First-principles data

Q: What does G0W0@r²SCAN give for ordered Ba0.5Sr0.5S2 (space group C2) (start: r²SCAN)?
A: The minimum direct G0W0 band gap (r2SCAN starting point) is 3.42 eV and the lowest direct bandgap relative to the fundamental bandgap (one-shot GW from r2SCAN) is 0.02 eV.

Q: What does G0W0@r²SCAN give for TcSr2NaO6 (space group P2_1/c)?
A: The minimum direct G0W0 band gap (r2SCAN starting point) is 3.10 eV and the lowest direct bandgap relative to the fundamental bandgap (one-shot GW from r2SCAN) is 0.08 eV.

Q: What does G0W0@r²SCAN give for elpasolite (AlNaK2F6)?
A: The minimum direct G0W0 band gap (r2SCAN starting point) is 12.34 eV and the lowest direct bandgap relative to the fundamental bandgap (one-shot GW from r2SCAN) is 0.00 eV.

Task: estimate the G0W0@r²SCAN result for In2Se3 (space group Cc).
Answer: minimum direct G0W0 band gap (r2SCAN starting point) 1.81 eV and lowest direct bandgap relative to the fundamental bandgap (one-shot GW from r2SCAN) 0.00 eV
Experiment gives In2Se3 (phase not stated) a smallest direct gap of 1.42 eV (direct).

Q: What does G0W0@r²SCAN give for ScRbS2 (space group R-3m) (start: r²SCAN)?
A: The minimum direct G0W0 band gap (r2SCAN starting point) is 4.39 eV and the lowest direct bandgap relative to the fundamental bandgap (one-shot GW from r2SCAN) is 0.92 eV.

Q: What does G0W0@r²SCAN give for LaSeS (space group P2_1/c)?
A: The minimum direct G0W0 band gap (r2SCAN starting point) is 1.84 eV and the lowest direct bandgap relative to the fundamental bandgap (one-shot GW from r2SCAN) is 1.32 eV.

Task: estimate the G0W0@r²SCAN result for BeNa2F4 (space group P-3m1).
Answer: minimum direct G0W0 band gap (r2SCAN starting point) 12.12 eV and lowest direct bandgap relative to the fundamental bandgap (one-shot GW from r2SCAN) 0.03 eV

Q: What does G0W0@r²SCAN give for YLaOSe2 (space group P2_1/m) (start: r²SCAN)?
A: The minimum direct G0W0 band gap (r2SCAN starting point) is 3.45 eV and the lowest direct bandgap relative to the fundamental bandgap (one-shot GW from r2SCAN) is 0.00 eV.

Q: What does G0W0@r²SCAN give for NbLuBa2O6 (space group I4/m)?
A: The minimum direct G0W0 band gap (r2SCAN starting point) is 4.92 eV and the lowest direct bandgap relative to the fundamental bandgap (one-shot GW from r2SCAN) is 0.00 eV.

Task: estimate the G0W0@r²SCAN result for RbK3S2 (space group R3m).
Answer: minimum direct G0W0 band gap (r2SCAN starting point) 4.24 eV and lowest direct bandgap relative to the fundamental bandgap (one-shot GW from r2SCAN) 0.11 eV

Q: What does G0W0@r²SCAN give for monoclinic NaSbS2 (start: r²SCAN)?
A: The minimum direct G0W0 band gap (r2SCAN starting point) is 1.82 eV and the lowest direct bandgap relative to the fundamental bandgap (one-shot GW from r2SCAN) is 0.02 eV.
As measured, NaSbS2 (alloy, Fm-3m) has a smallest direct gap of 2.0 eV (film, optical absorption).

Task: estimate the G0W0@r²SCAN result for Cs2LiP (space group P63/mmc).
Answer: minimum direct G0W0 band gap (r2SCAN starting point) 1.05 eV and lowest direct bandgap relative to the fundamental bandgap (one-shot GW from r2SCAN) 0.00 eV

Q: What does G0W0@r²SCAN give for corundum-type Mg4Ta2O9 (space group P-3c1) (start: r²SCAN)?
A: The minimum direct G0W0 band gap (r2SCAN starting point) is 6.94 eV and the lowest direct bandgap relative to the fundamental bandgap (one-shot GW from r2SCAN) is 0.00 eV.

Q: What does G0W0@r²SCAN give for NaSbSe2 (space group P-1) (start: r²SCAN)?
A: The minimum direct G0W0 band gap (r2SCAN starting point) is 1.75 eV and the lowest direct bandgap relative to the fundamental bandgap (one-shot GW from r2SCAN) is 0.18 eV.
When NaSbSe2 (Fm-3m) is measured, the band gap is 1.3 eV (298 K, approximate).

Q: What does G0W0@r²SCAN give for ZnLiCsS2 (space group P222) (start: r²SCAN)?
A: The minimum direct G0W0 band gap (r2SCAN starting point) is 4.65 eV and the lowest direct bandgap relative to the fundamental bandgap (one-shot GW from r2SCAN) is 0.00 eV.

Q: What does G0W0@r²SCAN give for antifluorite Li2Se (start: r²SCAN)?
A: The minimum direct G0W0 band gap (r2SCAN starting point) is 5.46 eV and the lowest direct bandgap relative to the fundamental bandgap (one-shot GW from r2SCAN) is 0.51 eV.